* orthorhombic CsPbBr3 (Pnma), -0.8% uniaxial strain along [010]: HSE onset of the high-absorption region (α ≥ 10/μm) 4.641 eV, reflectance at 589 nm 11.47 %, refractive index at 589 nm 2.024, Im(ñ) at 589 nm 0.000, refractive index at 193 nm 1.785, Im(ñ) at 193 nm 1.514
* Fe5B2Si (I4/mcm), at a pressure of 3 GPa: GGA-PBEsol cell length a 5.446 Å, c-axis lattice parameter 10.10 Å, density 7.292 g/cm^3, average nearest-neighbor distance ⟨d_NN⟩ 2.086 Å, shortest Fe–neighbor distance in the first coordination shell 2.109 Å, longest Fe bond length in the first coordination shell 2.163 Å; vs measured: Fe5B2Si (tetragonal Cr5B3 type, I4/mcm) at ambient pressure: a = 5.541, c = 10.339 Å (20 K, powder XRD)
* potassium gold gallium fluoride K2AuGaF6 (C2/m): GGA-PBEsol density 4.104 g/cm^3, cell length a 7.380 Å, c-axis lattice parameter 5.927 Å, lattice parameter β (conventional cell) 120.8 °, mean K-site bond distance (CN = 4) 2.552 Å
* UNCl (P4/nmm), +1% strain applied along the [001] axis: LDA+U maximum spin magnetic moment on a single atom 1.995 μ_B